Calculated properties

## Nb2MoAl (space group P42/mmc), on the lattice of V2MoAl
r2SCAN results
ρ(300 K): 67.7 uOhm cm

## Zr$_{4}$CN$_{3}$ (space group #38), with the lattice vectors of Nb$_{4}$CN$_{3}$
r2SCAN results
ρ(300 K): 42.2 uOhm cm

## ordered Ba$_{0.5}$Sr$_{0.5}$ (space group #65)
r2SCAN results
ρ(300 K): 30.8 uOhm cm

## TiAgNiAl (space group #216)
PBEsol results
ρ(300 K): 48.6 uOhm cm

## W$_{2}$TaMo$_{3}$ (space group #10), with the lattice vectors of Ti$_{2}$TaMo$_{3}$
PBEsol results
ρ(300 K): 4.9 uOhm cm

## Pt$_{7}$Zn (space group #225)
r2SCAN results
ρ(300 K): 10.4 uOhm cm

## Ti$_{2}$Ru$_{3}$IrAl$_{2}$ (space group #123)
r2SCAN results
ρ(300 K): 7.5 uOhm cm

## MgCu4Sn-type MgLaNi$_{4}$
PBEsol results
ρ(300 K): 26.3 uOhm cm

## Nb2Ag (space group P4/nmm)
PBEsol results
ρ(300 K): 29.8 uOhm cm

## Nb$_{2}$W$_{2}$CN$_{3}$ (space group #25), with the lattice vectors of V$_{2}$W$_{2}$CN$_{3}$
PBEsol results
ρ(300 K): 29.6 uOhm cm

## ordered Ba$_{0.5}$Sr$_{0.25}$Ca$_{0.25}$ (space group #216)
PBEsol results
remark: doubtful
ρ(300 K): 95.1 uOhm cm

## CaLa$_{2}$InN (space group #123), with the lattice vectors of SrLa$_{2}$InN
r2SCAN results
remark: doubtful
ρ(300 K): 98.0 uOhm cm

## Ta$_{4}$W$_{2}$Ti$_{3}$ (space group #164)
PBEsol results
ρ(300 K): 41.9 uOhm cm

## LaCuAuAg (space group #160)
PBEsol results
ρ(300 K): 29.9 uOhm cm

## PtNi4Al5 (space group P4/mmm)
PBEsol results
ρ(300 K): 11.0 uOhm cm

## AuAg$_{2}$Sn (space group #119)
PBEsol results
ρ(300 K): 10.4 uOhm cm

## MgYAu$_{2}$ (space group #225)
PBEsol results
remark: doubtful: two programs disagree under PBEsol
ρ(300 K): 16.6 uOhm cm

## Ti4C2GeAl (space group P-6m2)
r2SCAN results
ρ(300 K): 18.1 uOhm cm

## BaPdP (space group #194), with the lattice vectors of BaCuP
PBEsol results
ρ(300 K): 34.0 uOhm cm

## Ca2Pd2Sn (space group Immm)
PBEsol results
ρ(300 K): 15.7 uOhm cm

## LaCo$_{2}$B$_{2}$ (space group #139)
PBEsol results
ρ(300 K): 20.6 uOhm cm
measured: resistivity 70 μΩ cm (polycrystal, 300 K, DC four-probe)

## Mg$_{2}$Y$_{3}$Sn (space group #164)
r2SCAN results
ρ(300 K): 45.3 uOhm cm

## CoSn$_{2}$ (space group #140)
r2SCAN results
ρ(300 K): 12.5 uOhm cm

## VB$_{3}$ (space group #166), with the lattice vectors of WB$_{3}$
r2SCAN results
ρ(300 K): 47.1 uOhm cm